DFT results

compound  space group  system  theory  remark  result  experimental value
eitelite Na2Mg(CO3)2  -  -  rev-vdW-DF2  -  magnetization M 0.00 Bohr magnetons per atom  -
Li6ZnGe2  C2/m  (20-1) surface  r²SCAN  -  surface energy per unit area 0.43 J m-2  -
Ti5Co6In  P-3m1, #164  -  r²SCAN  -  largest local moment 1.41 Bohr magnetons; net magnetization 0.36 T; Fermi-level spin polarization magnitude 91 %; FM stabilisation energy against the most favourable competing order 56 meV per magnetic atom  -
Ta4SnC2  Cmcm  -  r²SCAN  -  G-modulus 82 GPa; modulus of elasticity in tension 219 GPa  -
Ba2ZnUO6  Fm-3m  -  r2SCAN+U  -  bulk modulus B_0 123 GPa  -
Nb4NiGe  I422, #97  (301) face, no spin  r²SCAN  -  surface energy per unit area 2.63 J m-2  -
MnPd7Ge2  I4/mmm  (103) surface  r²SCAN  -  workfunction 4.58 eV  -
BaCu3O4  Cmmm, #65  -  r2SCAN+U  -  largest local moment 0.62 Bohr magnetons; net magnetization 0.00 T  -
MgFe3Cr8O16  P-4m2  -  derived from Berry phases under strain for piezoelectricity (r2SCAN+U, with HSE06's ε∞)  -  clamped-film sensing figure of merit 1.3 GV/m  -
HfSe2S  P21/m, #11  -  HSE  -  calculated smallest direct gap 1.55 eV; calculated E_g (with SOC) 1.25 eV; theoretical density 6.35 g/cc; E_compound − E_competing phases 2 meV atom⁻¹  -
CaPrSi3  P21/m, #11  (111) face  r²SCAN  -  surface energy per unit area 0.77 J m-2  -
PbCuAsO4  P-1, #2  -  HSEsol  -  magnetization M 0.00 Bohr magnetons per atom  -
Cu2ZnSiTe4  I-4, #82  temperature: 300  r²SCAN  -  LTC in the direction of easiest heat flow at room temperature from the phonon Boltzmann equation at the r2SCAN level 7.83 W m-1 K-1; lattice contribution to the thermal conductivity at room temperature (directional average, single isotope per element, r2SCAN + BTE) 7.96 W m-1 K-1; relative weight of four-phonon processes in the scattering of heat-conducting phonons at room temperature (r2SCAN Boltzmann transport) 13.8 %; thermal-conductivity-weighted median phonon mean free path at room temperature from r2SCAN BTE calculations 128.1 nm; κ_ph,a (300 K, r2SCAN BTE) 7.83 W m-1 K-1; κ_L along b at room temperature (r2SCAN, phonon BTE) 7.83 W m-1 K-1  -
Ta4CN  C2/m  wavelength: 633, thickness: 10  r2SCAN, for the best-conducting or the mean polarisation  above a zero of ε1 at 1.50 eV that is too damped to count  energy of the first plasmon for the polarisation of highest conductivity or averaged over polarisations 22.44 eV  -
Ca2RuO4  P21/c  -  r²SCAN  -  G-modulus 44 GPa; modulus of elasticity in tension 120 GPa  -
Zr5Pb3Te  P63/mcm  -  r²SCAN  -  magnetization M 0.00 Bohr magnetons per atom  -
Sr4Ta2O9  P-3c1, #165  -  r²SCAN  -  static dielectric constant 13.5  Sr4Ta2O9 (phase not stated): static permittivity = 38 (ceramic, microwave frequency)
alpha-SnS  Pnma  -  r2SCAN+rVV10  -  κ_ph,a (300 K, r2SCAN BTE) 1.43 W m-1 K-1; κ_L along b at room temperature (r2SCAN, phonon BTE) 4.19 W m-1 K-1; c-axis lattice thermal conductivity at room temperature from the Boltzmann transport equation with r2SCAN 1.79 W m-1 K-1; thermal-conductivity-weighted median phonon mean free path at room temperature from r2SCAN BTE calculations 12.6 nm; lattice contribution to the thermal conductivity at room temperature (directional average, single isotope per element, r2SCAN + BTE) 2.52 W m-1 K-1; relative weight of four-phonon processes in the scattering of heat-conducting phonons at room temperature (r2SCAN Boltzmann transport) 10.5 %  thermal conductivity = 3.03 W/(m K) (single crystal, 298 K, lattice part, before Se alloying), thermal conductivity = 2.42 W/(m K) (single crystal, 300 K, light flash and DSC)
Li7SbO6  R3  -  HSE  -  calculated smallest direct gap 5.74 eV; calculated E_g (with SOC) 5.68 eV  -
ZnInGaTe4  I-4, #82  -  HSE06, on the structure from r2SCANh  -  high-frequency dielectric constant (HSE06) 8.26  -
ZrMn6Sn6  P6/mmm, #191  (0001) face  r²SCAN  -  workfunction 4.59 eV  -
Cu2HgSiTe2Se2  Fmm2  (001) surface  r2SCAN+rVV10  may be polar  surface energy per unit area 0.83 J m-2  -
SrGa2Te4  Cccm  -  r2SCAN+rVV10  -  theoretical density 5.33 g/cc; E_compound − E_competing phases -20 meV atom⁻¹; atomization energy per atom 3.45 eV/atom  -
HgBeS2  I-42d, #122  -  HSE06+D3  -  V/N 18.4 Å3/atom  -